Calculated properties

mBJ predicts that ScAl2BN4 in Cm (under 6 GPa pressure) has a calculated direct band gap of 2.875 eV.

mBJ predicts that PbBi2TiO6 in R32 (under 6 GPa pressure) has a calculated direct band gap of 1.566 eV.

SevenNet-0 (machine-learned potential) gives CaFe2HfO6 in R32 (under 6 GPa pressure) a cell volume per atom of 11.0 A^3/atom.

vdW-DF-cx predicts that RbCuMnN2 in P-4m2 has a density of electronic states g(E) within roughly 0.2 eV on either side of the Fermi level of 0.454 states/eV per atom, a spin polarisation near the Fermi level of 59.04 % and a maximum site-projected spin moment of 2.873 Bohr magnetons.

PBEsol gives MgCdZn2Te4 in Cm a directional harmonic mean hole mass ⟨1/mh*⟩⁻¹ of 0.282 m_e.

PBE gives Ni3Si in Pm-3m a Fermi velocity averaged over the Fermi surface of 1.603 10⁵ m/s.

CHGNet 0.3.0 (machine-learned potential) predicts that HfOS in P213 has a cell volume per atom of 15.5 A^3/atom.

HSE06 gives YScGaN3 in P3m1 (under biaxial strain of -3% in the (0001) plane, other dimensions fixed) a calculated band gap of 1.78 eV.

PBEsol gives V3Mn3Sn2 in Pm a formation energy from the elements of -0.06 eV/atom.

PBEsol predicts that NiCu2Zn in P4/mmm (under 6 GPa pressure) has a change in cell volume of -3.240 %.

Measurements on unstrained MgS (Fm-3m) find a volume of 17.61 Å³/atom (diffraction). PBEsol+D3 gives MgS in P63mc (uniaxially strained by -1% along [1-100]) a cell volume per atom of 22.5 A^3/atom.

Experiment gives InAs (P63mc) a highest zone-centre phonon of 217.2 cm⁻¹ (nanostructure, 78 K, Raman scattering). GFN1-xTB (tight binding) predicts that wurtzite InAs in P63mc (remark: without LO-TO splitting) has an ω_max(Γ) of 232 cm⁻¹.

PBEsol predicts that TaSiC2 in P63mc has a cell volume per atom of 12.2 A^3/atom.

PBE gives InGaAsSb in P3m1 a cell parameter a of 4.371 angstrom, a cell length c of 7.264 angstrom, a mass density of 5.267 g/cm3 and a nearest-neighbor distance averaged over all atoms of 2.656 angstrom.

GFN1-xTB (tight binding) gives Ga4Al2PAs5 in P3m1 a K0 of 61 GPa.

MACE-MPA-0 (machine-learned potential) predicts that ordered Sn0.25Ge0.75 in P63mc (+1% equibiaxial strain in (0001)) has a cell volume per atom of 26.7 A^3/atom.

WC predicts that TiF3 in Pm-3m has a calculated band gap of 0.00 eV.

PBEsol gives FeNbO4 in Cmmm (remark: not the ground state) a longest Nb bond length in the first coordination shell of 1.994 angstrom.

PBEsol predicts that ScYAl2O6 in P-3m1 (+0.8% biaxial strain in the (11-20) plane) has a cell parameter a of 3.344 angstrom, a cell length c of 11.54 angstrom, a mass density of 4.250 g/cm3, a nearest-neighbor distance averaged over all atoms of 1.929 angstrom, a shortest O–X distance (X in the first shell) of 1.844 angstrom and a longest O bond length in the first coordination shell of 1.931 angstrom.

PBEsol predicts that Cd5HgSe5Te in P3m1 has a formation energy from the elements of -0.46 eV/atom.

PBE predicts that Ga2AlP3 in Imm2 has a calculated direct band gap of 1.974 eV.

Stillinger-Weber (force field) predicts that Hg7Se2Te5 in R3m has a cell volume per atom of 32.0 A^3/atom.

As measured, V2N (P-31m) has a density of 5.99 g/cm³ (specific gravity) and a = 4.91, c = 4.55 Å (β, hexagonal, beta phase, range VN0.37 to VN0.493). PBEsol predicts that beta-V2N has a mass density of 6.296 g/cm3, a nearest-neighbor distance averaged over all atoms of 1.972 angstrom, a cell parameter a of 4.853 angstrom, a cell length c of 4.496 angstrom and a mean V-site bond distance (CN = 3) of 1.972 angstrom.

Experiment gives GaP (F-43m) a volume of 20.24 Å³/atom (diffraction). PBE+D3 predicts that zinc-blende GaP has a cell volume per atom of 20.9 A^3/atom.